{"formula": "tetragonal PbCs2Cl2At2", "sg": "I4/mmm", "case": "at 1.5 gigapascals", "xc": "HSE12s", "remark": "without LO-TO splitting", "top zone-centre optical mode [cm^-1]": 147}
{"formula": "trigonal Zn2Cd2SSe3", "sg": "P3m1", "xc": "PBEsol", "Debye temperature from elastic constants [K]": 225.0}
{"formula": "zinc-blende mercury(II) telluride", "case": "biaxially strained by -2.4% in the (001) plane", "xc": "Stillinger-Weber (force field)", "lowest Γ-point phonon frequency excluding acoustic modes (imaginary reported as negative) [cm^-1]": 172.0}
{"formula": "monoclinic Ti4HfS10", "sg": "C2/m", "case": "biaxially strained by -1.6% in the (001) plane", "xc": "r2SCAN+rVV10", "lowest Γ-point phonon frequency excluding acoustic modes (imaginary reported as negative) [cm^-1]": -76.02}
{"formula": "orthorhombic GaPt2CaSr", "sg": "Imm2", "case": "biaxially strained by -1.5% in the (010) plane", "xc": "HSE06", "atomic volume [Å³ per atom]": 22.2}
{"formula": "WAlN2", "sg": "P3m1", "xc": "PBEsol", "E_form [eV atom⁻¹]": -0.70}
{"formula": "rhombohedral In6Au2CuPd3", "sg": "R-3", "xc": "MACE-MPA-0 (machine-learned potential)", "incompressibility [GPa]": 71}
{"formula": "tetragonal AgPtPd2", "sg": "P4/mmm", "xc": "EAM (force field)", "G_VRH [GPa]": 50.44, "E_Hill [GPa]": 137.2, "elastic constant C11 [GPa]": 266.4, "elastic constant C12 [GPa]": 107.8, "elastic constant C13 [GPa]": 137.5, "elastic constant C33 [GPa]": 187.3}
{"formula": "tetragonal Zn2PtBaSi", "sg": "I4mm", "xc": "r²SCAN", "density of states within about 0.2 eV of the Fermi energy [states/eV per atom]": 0.385}
{"formula": "tetragonal Pt2Nb", "sg": "I4/mmm", "xc": "r2SCAN+SOC", "density of states within about 0.2 eV of the Fermi energy [states/eV per atom]": 0.452, "mean carrier speed at the Fermi energy [10⁵ m/s]": 4.765}
{"formula": "orthorhombic InSc2YN4", "sg": "Pmmm", "xc": "vdW-DF-cx", "remark": "doubtful: it includes the strain energy of another functional's geometry", "E_form [eV atom⁻¹]": -1.47}
{"formula": "Cu2CrScO4", "sg": "C2/m", "xc": "PBEsol", "remark": "doubtful", "effective mass of electrons [m0]": 1.16}
{"formula": "orthorhombic ZrHf3N2", "sg": "Amm2", "xc": "HSE06", "calculated E_gap [eV]": 0.00}
{"formula": "cubic Rh7W", "sg": "Fm-3m", "xc": "r²SCAN", "λep": 0.330, "electronic mean free path at T = 300 K [nm]": 7.703}
{"formula": "h-boron nitride", "sg": "P63/mmc", "xc": "HSE06", "calculated Eg^dir [eV]": 5.988, "lab value": "BN (hexagonal (h-BN), P63/mmc): smallest direct gap = 6.45 eV (film, doped, 300 K, photocurrent excitation spectroscopy)"}
{"formula": "tetragonal In2ZnTi3", "sg": "P4/mmm", "xc": "BEEF-vdW", "density of states within about 0.4 eV of the Fermi energy [states/eV per atom]": 1.009}